First-principles data

compound, space group, case, experimental value, method, remark, result
ordered Zr₀.₅Ti₀.₅O₂, Cmmm, -, "Zr0.5Ti0.5O2 (alloy, Pbcn): band gap 3.65 eV (diffuse reflectance at room temperature)", r2SCANh, -, calculated energy gap 3.34 eV
Ni₃Pt₃Fe₂, P4̄m2, -, -, EAM (force field), -, single-crystal elastic constant C44 85.82 GPa; νH 0.375; polycrystalline longitudinal elastic wave velocity vl 4.226 km s⁻¹; transverse sound velocity vt of the polycrystalline aggregate 1.888 km s⁻¹; Debye temperature (elastic) 275.6 K
ordered Sn₀.₅Si₀.₅O₂, Pmmm, external pressure of 5 GPa, -, HSE06@PBE, -, calculated energy gap 3.98 eV
NiCo₅Ti₄, P4/mmm, -, -, PBE, -, formation energy from the elements -0.31 eV per atom
AlInTe₃, P6₃/mmc, -, -, PET-OMat-S (machine-learned potential), -, single-crystal elastic constant C44 13.48 GPa
CoBi2GeO6, R3, "-2.25% biaxial strain in the (0001) plane, other dimensions held", -, LDA, -, mean NN distance 1.978 angstrom; smallest first-neighbour distance of germanium 1.853 angstrom; maximum first-shell bond length around germanium 1.913 angstrom
ordered W₀.₅Mo₀.₅SSe, P3m1, "biaxial ε∥ = -2%, (0001) plane", -, PBE+D3(BJ), without LO-TO splitting, ω_max(Γ) 446 cm⁻¹
Ag3PO3, R3c, -, -, PBEsol, -, volume per atom 13.2 Å^3/atom
PbLiI₃, Pm3̄m, -, -, PBEsol0, -, calculated energy gap 2.49 eV
SrNa₄Te₂F₂, P4/mmm, -, -, PBE+D3(BJ), -, formation energy from the elements -1.60 eV per atom
CdTlAg₄La₂, P4/mmm, -, -, r²SCAN, -, DOS within ~0.2 eV of EF 0.655 states/eV per atom
Ta₂ZrC₃, P2₁/m, uniaxial strain ∥ [001]: +0.5%, -, r²SCAN, -, maximum first-shell bond length around tantalum 2.265 angstrom; average transverse strain -0.121 %
ordered W₀.₅Mo₀.₅O₃, P4mm, "biaxial ε∥ = +1%, (001) plane", -, PBEsol, -, strain energy Es 3.473 meV/atom; mean biaxial stress (tension positive) 4.168 GPa
RuNiAl2, P4/mmm, +1% biaxial strain in the (001) plane, -, PET-OMat-S (machine-learned potential), -, lowest zone-center optical phonon frequency (negative if imaginary) 154.9 cm⁻¹
wurtzite MgO, P6₃mc, -, MgO (Fm-3m): band gap 7.7 eV (approximate), r²SCAN, -, calculated direct band gap 4.222 eV
ScNiBO4, Pmc21, -, -, PBE+U, -, unit cell dimension a 3.240 angstrom; b 9.562 angstrom; c 9.414 angstrom